Within DFT-HSE06, BaIn2P2 (space group P21/m) is found to have a κ_lat (a axis, 300 K, HSE06 BTE) of 2.24 W/m-K, a phononic thermal conductivity κph parallel to the crystallographic b axis at 300 K from the BTE at the HSE06 level of 4.21 W/m-K, a c-axis lattice thermal conductivity at 300 K from the Boltzmann transport equation with HSE06 of 1.50 W/m-K, a thermal-conductivity-weighted median phonon mean free path at 300 K from HSE06 BTE calculations of 29.2 nm, an isotropic average of κl at 300 K in the absence of isotopic disorder (HSE06 Boltzmann transport calculation) of 2.64 W/m-K and a τ_4ph⁻¹/τ_tot⁻¹ for heat-carrying phonons at T = 300 K (HSE06, Boltzmann equation) of 9.2 %.

Si3As4 (space group P-43m) was studied in r2SCAN+rVV10, where its density equals 4.27 g/cm^3, its formation energy ΔEcp relative to the most competing phases equals 53 meV per atom and its cohesive energy (E_coh) equals 3.87 eV atom⁻¹.

rock-salt SrPo was studied in DFT-HSE06, where its net spin moment equals 0.0 Bohr magnetons per atom.

BaZnGeSe4 (space group Ama2) was studied in DFT-r2SCAN, where its highest piezoelectric coupling k² for thickness-longitudinal vibration equals 0.38 %, its largest d33 over all crystal orientations equals 4.8 pC/N, its largest e33 over all crystal orientations equals 0.12 C/m2, its largest thin-film transverse piezoelectric coefficient e31,f equals 0.14 C/m2, its largest g33 over all crystal orientations equals 58.6 mV m/N and its maximum energy harvesting figure of merit e31,f²/ε equals 0.3 GPa.

Sc2TiO5 (space group Cmc21) (temperature: 300) was studied in Boltzmann equation in PET-MAD, on a structure that the potential relaxed and DFT didn't, where its direction-averaged lattice thermal conductivity at 300 K from the phonon BTE with a machine-learning interatomic potential equals 6.70 W/m-K, its lattice thermal conductivity (LTC) along the highest-LTC direction, MLFF-based BTE, 300 K equals 7.95 W/m-K, its Boltzmann-transport lattice thermal conductivity κl along the poorest-conducting direction at 300 K from a machine-learned force field equals 6.07 W/m-K, its κL anisotropy (max/min) at 300 K from the phonon BTE with an ML potential equals 1.31, its directionally averaged lattice thermal conductivity κL of the isotopically pure crystal at 300 K from the phonon BTE with an ML potential equals 6.70 W/m-K and its MLIP-predicted mean relative line width of the phonon modes at 300 K from the Peierls-Boltzmann equation equals 2.78 %.

Within DD-RSH-CAM with spin-orbit coupling, Zn4OSe3 (space group P-43m) is found to have a computed Eg of 1.7 eV.

Within strained cells' stresses (r2SCAN+rVV10), Li2SnSeS2 (space group Cmc21) is found to have a longitudinal elastic constant cl (input to AMSET) of 52 GPa.

FeCoGa (space group P-3m1) was studied in DFT-r2SCAN, where its formation energy equals -0.1 eV atom⁻¹.

Within DFT-r2SCAN, TiV2O4 (space group Fd-3m) is found to have a computed Eg of 0.8 eV.

Within r2SCAN+rVV10, As2Te3 (space group P21/c) is found to have a net spin moment of 0.0 Bohr magnetons per atom.

Within DFT-r2SCAN, TiTa2Nb2 (space group R-3m) is found to have an average volume per atom of 18 Å³/atom.

YIr2P (space group Pnma) was studied in DFT-r2SCAN, where its formation energy equals -0.9 eV atom⁻¹.

CaBi3O6 (space group R-3) was studied in r2SCAN+rVV10, where its average volume per atom equals 16 Å³/atom.

As measured, Ca2GeO4 (cunyite, Pnma) has a thermal conductivity of 0.03 W/(cm K) (298 K, Cr4+-doped laser crystal). Within Boltzmann equation in r2SCAN, Ca2GeO4 (space group Pnma) is found to have an off-diagonal share of the lattice thermal conductivity at 300 K from r2SCAN Boltzmann transport of 5.39 %, a ratio of maximum to minimum directional lattice thermal conductivity at 300 K from the Boltzmann transport equation with the r2SCAN functional of 1.57, a κ_lat along the lowest-conductivity axis (T = 300 K, r²SCAN) of 5.14 W/m-K, a mean fractional phonon linewidth at T = 300 K from r²SCAN Boltzmann transport calculations of 1.57 % and an isotropic average of the lattice thermal conductivity tensor at 300 K (Boltzmann transport, r2SCAN meta-GGA) of 7.06 W/m-K.

Within DFT-r2SCAN, MgGeTeO6(0001) surface (space group P312) (remark: may be polar) is found to have a surface energy γ of 2.3 J/m².

Within Boltzmann equation in r2SCAN, SrAl4O7 (space group C2/c) is found to have an off-diagonal share of the lattice thermal conductivity at 300 K from r2SCAN Boltzmann transport of 6.68 %, a ratio of maximum to minimum directional lattice thermal conductivity at 300 K from the Boltzmann transport equation with the r2SCAN functional of 1.57, a lattice contribution to the thermal conductivity along the least conducting axis at 300 K, calculated by solving the BTE with the r²SCAN functional of 6.99 W/m-K, a mean phonon Γ/ω (r2SCAN, 300 K) of 1.1 % and a r2SCAN direction-averaged lattice thermal conductivity κL at 300 K of 8.36 W/m-K.

Within DFT-r2SCAN, Li2SrMg2 (space group R-3m) is found to have a density of 1.85 g/cm^3, a formation energy ΔEcp relative to the most competing phases of 48 meV per atom, a cohesive energy (E_coh) of 1.69 eV atom⁻¹ and a Fermi-level density of states of 0.53 per eV per atom.

Within an index that was given by hand, SnB4S7 (space group Pmn21) (gap: HSE06, wavelength: 532, pitch: 239, height: 266) (remark: with an index that was given by hand) is found to have a flat-lens zone efficiency at λ = 532 nm of 74.8 %, a film n at 532 nm of 2.78 and an extinction coefficient k of the film at 532 nm of 0.00.

Experimentally, TiO2 (Pbcn) has a bulk modulus of 206 GPa (quasi-hydrostatic compression in a laser-heated diamond anvil cell). TiO2-II (space group Pbcn) was studied in DFT-r2SCAN, where its incompressibility equals 229 GPa.

YHf2N3 (space group P-3m1) was studied in Ziman's formula (on r2SCAN's electron-phonon coupling, with PBEsol's spin-orbit correction), where its temperature coefficient of the phonon-limited resistivity at 300 K (r2SCAN, with any spin-orbit correction) equals 0.435 % per K.

Within DFT-r2SCAN, Y2ZrPd3Al3 (space group Amm2) is found to have a shear modulus of elasticity of 38 GPa and a Young's modulus E of 103 GPa.

CsSrLaF6 (space group I4mm) was studied in PBE0, where its formation energy equals -3.9 eV atom⁻¹.

Ca2ZnGa7 (space group P-4m2) was studied in Meep, on r2SCAN, where its ER of the wire-grid polarizer (WGP) at 193 nm equals 8.7 dB and its wire-grid polarizer transmittance at 193 nm equals 28 %.

Within DFT-r2SCAN, the (010) surface of Pb2ZrS4 (space group Pbam) is found to have a surface energy γ of 0.2 J/m².

Within phonons alone in r2SCAN, at 300 K, CsPb12 (space group I4/mmm) is found to have an electronic mean free path ℓ at T = 300 K calculated with r²SCAN of 2.1 nm.

PdSe (space group P42/mmc) was studied in DFT-r2SCAN, where its cutoff MFP giving half of the total lattice thermal conductivity at 300 K by the BTE with the r2SCAN meta-GGA equals 55.9 nm and its relative weight of four-phonon processes in the scattering of heat-conducting phonons at 300 K (r2SCAN Boltzmann transport) equals 11.0 %.

AgBiOTe (space group P4/nmm) was studied in r2SCAN+rVV10, where its incompressibility equals 77 GPa.

Within DFT-r2SCAN, chalcopyrite CuGaS2 (space group I-42d) is found to have a formation energy of -0.7 eV atom⁻¹.

olivine-type CaMnGeO4 was studied in Boltzmann equation in r2SCAN+U (remark: without scattering by spins), where its lattice thermal conductivity anisotropy κ_max/κ_min at 300 K (r2SCAN+U, BTE) equals 1.61, its minimum over directions of the lattice thermal conductivity κl at 300 K from Boltzmann transport using r2SCAN with a Hubbard U correction equals 3.91 W/m-K and its average lattice thermal conductivity at 300 K (r2SCAN+U) equals 5.33 W/m-K.

Measurements on Co2MnSn (Fm-3m) find a formation enthalpy of -62.41 kJ/mol, or -0.1617 eV/atom (powder, 298 K, high-temperature direct synthesis calorimetry). Within DFT-r2SCAN, Heusler Co2MnSn is found to have a formation energy of -0.1 eV atom⁻¹.

Li4PbO4 (space group Cmcm) was studied in HSE06, with r2SCAN's spin-orbit correction, where its computed bandgap of the photodiode absorber equals 3.02 eV.

YGaTe2 (space group R-3m) was studied in r2SCAN+rVV10, where its net spin moment equals 0.0 Bohr magnetons per atom.